Simulation summary

According to r2SCAN, RuZnSi4 (I4/mcm) has a perceptual lightness L* of 80, a CIELAB red-green coordinate a* of -1, a yellowness (b*) of 4 and a CIELAB chroma C* of 4.

According to r2SCAN+U, lanthanum titanium trioxide (LaTiO3) (R-3c, #167) has a maximum sphere-projected spin moment of 0.63 μ_B, an average spin splitting within 1 eV below the valence band maximum of 0.003 eV, an avg. spin splitting (CBM to CBM + 1 eV) of 0.018 eV and an energy of the lowest competing magnetic order relative to the lowest altermagnetic order of 0.5 meV per magnetic atom. In experiments on LaTiO3 (Pnma), the ordered moment is 0.57 μB (for Ti, at a low temperature, by neutron diffraction, on a powder).

According to r2SCAN+rVV10, Y8Ga3Te4S (R-3m) has an imaginary part of the dielectric constant due to interband transitions at 0.5 eV of 46, an imaginary part of the dielectric constant due to interband transitions at 0.75 eV of 26, an imaginary part of the dielectric constant due to interband transitions at 1 eV of 20, an imaginary part of the dielectric constant due to interband transitions at 1.25 eV of 14, an imaginary part of the dielectric constant due to interband transitions at 1.5 eV of 11 and an imaginary part of the dielectric constant due to interband transitions at 2 eV of 8.4.

According to r2SCAN, Fe4GaHf (F-43m, #216) has an E_f of -0.13 eV per atom.

At the r2SCAN level, ordered W0.375Mo0.625 (Cmmm, #65) shows a stiffness coefficient c11 of 521 GPa, a stiffness coefficient c12 of 177 GPa, a stiffness coefficient c13 of 174 GPa, a stiffness coefficient c22 of 470 GPa, a stiffness coefficient c23 of 224 GPa and a stiffness coefficient c33 of 471 GPa.

According to r2SCAN, Ag2Au8Zn3 (Cmmm) has an imaginary part of the dielectric constant due to interband transitions at 0.5 eV of 101, an imaginary part of the dielectric constant due to interband transitions at 0.75 eV of 53, an imaginary part of the dielectric constant due to interband transitions at 1 eV of 36, an imaginary part of the dielectric constant due to interband transitions at 1.25 eV of 24, an imaginary part of the dielectric constant due to interband transitions at 1.5 eV of 16 and an imaginary part of the dielectric constant due to interband transitions at 2 eV of 9.1.

At the r2SCAN level, AlAs3Ni4 (P-6m2, #187) shows a bare plasma frequency ω_pl of 5.38 eV, a v_F,rms of 4.94 ×10⁵ m/s, a ρ_0λ product of 9.41 ×10⁻¹⁶ Ω m², a minimum plasma frequency of 3.66 eV, a maximum plasma energy ħω_p of 6.06 eV and a ρ_0λ along the best axis of 7.40 ×10⁻¹⁶ Ω m².

At the r2SCAN level, TaW (P21/m, #11) shows a shear modulus G of 78.8 GPa, a modulus of elasticity of 214 GPa, a Poisson coefficient of 0.36, a volumetric mass density of 18 g/cc, a K of 256 GPa and an elastic anisotropy (universal index) of 0.18.

At the r2SCAN level, ScZr3Sn2C2 (P3m1) shows a shortest Zr–C bond length of 2.30 Å, a shortest Sc–C bond length of 2.31 Å and a shortest Zr–Sn bond length of 3.10 Å.

According to r2SCAN+U, Mn3Ni3O16Te2 (Cm, #8) has a valence-band effective DOS at 300 K of 2.6e+20 cm⁻³, an energy offset ΔE to the next same-spin valence band of 0.64 eV and an energy distance to the opposite-spin VBM of 0.50 eV.

At the r2SCAN level, GdPtSb (F-43m) shows a cell volume per atom of 24.3 Å3/atom.

At the r2SCAN+rVV10 level, C18H16Cl2N4Pd (P-1, #2) shows a Cl-site V_zz of 19.0 ×10²¹ V/m², a quadrupole asymmetry parameter for chlorine of 0.16, a magnitude of the Cl quadrupole coupling constant of 37.6 MHz and a Cl NQR frequency ν_NQR (highest line) of 18.9 MHz.

At the r2SCAN level, Cs2PrNpO6 (Fm-3m) shows an electron DOS effective mass of 46 m_e, a N_c at 300 K of 7.8e+21 cm⁻³, an energy separation to the next conduction band of 0.76 eV, a m_h* of 2.6 m_e, a valence-band density-of-states effective mass of 7.4 m_e and a valence-band effective DOS at 300 K of 5.1e+20 cm⁻³.

According to r2SCAN+rVV10, RbTlHgCl6 (P312) has a m_h* (ab plane) of 8.0 m_e and a hole eff. mass (c direction) of 24 m_e.

According to r2SCAN, Ba2PdO2F2 (I4/mmm) has a ⟨q_Bader⟩(Ba) of 1.63 e, a ⟨q_Bader⟩(Pd) of 0.77 e, a ⟨q_Bader⟩(O) of -1.16 e and a ⟨q_Bader⟩(F) of -0.85 e.

According to r2SCAN shifted to the HSE06 gap, Bi6NpO12 (R-3) has a refractive index at 589 nm (E ⊥ c) of 2.39 and a n (E ∥ c, λ = 589 nm) of 2.44.

At the r2SCAN level, Ag3Mg (I4/mmm, #139) shows a ρ × λ (worst axis) of 9.32 ×10⁻¹⁶ Ω m².

According to r2SCAN, MgRhIrO6 (P-31c) has a Mg-site V_zz of 0.14 ×10²¹ V/m², a quadrupole asymmetry parameter for magnesium of 0.00, a magnitude of the Mg quadrupole coupling constant of 0.674 MHz, a Mg NQR frequency ν_NQR (highest line) of 0.202 MHz, a Rh-site V_zz of 5.06 ×10²¹ V/m² and a quadrupole asymmetry parameter for rhodium of 0.00.

According to r2SCAN+U, CrO4Rh (Cmmm, #65) has a stiffness coefficient c44 of 149 GPa, a stiffness coefficient c55 of 104 GPa and a stiffness coefficient c66 of 30.2 GPa.

At the r2SCAN+SOC level, KO4SeTl (Cmcm, #63) shows a VB spin splitting of 0.00 meV, an α (VB spin splitting) of 0.00 eV Å, a spin-orbit-induced spin splitting in the conduction band of 0.00 meV and a spin-splitting parameter α of the conduction band of 0.00 eV Å.

At the r2SCAN level, Ag3IrLa4 (P4/mmm, #123) shows a ħω_p (intraband, unscreened) of 4.01 eV, a minimum unscreened plasma energy over polarizations of 3.64 eV, a lowest plasmon energy ħω_pl of 10.84 eV, a solar energy absorption of an opaque layer of 42 %, a visible transmittance T_vis at a film thickness of 10 nm of 31 % and a spectral extent of optical hyperbolicity of 0.00 eV.

According to r2SCAN+U+rVV10 shifted to the HSE06 gap, C5H6N2NiO6 (P-1, #2) has a n(0) of 1.71, a high-frequency relative permittivity of 2.94, an index of refraction n for 589 nm light of 1.74, a birefringence in the long-wavelength limit of 0.345, a birefringence (λ = 589 nm) of 0.378 and an Abbe's number of 32.

At the r2SCAN+rVV10 level, AcLa2S6Tl3 (C2/m, #12) shows a ⟨q_Bader⟩(Tl) of 0.59 e, a ⟨q_Bader⟩(La) of 1.91 e, a ⟨q_Bader⟩(Ac) of 2.05 e and a ⟨q_Bader⟩(S) of -1.27 e.

At the r2SCAN level, Ca2PtZn3Ge4 (P-4m2) shows an average interband ε₂ between 800 and 2500 nm of 30.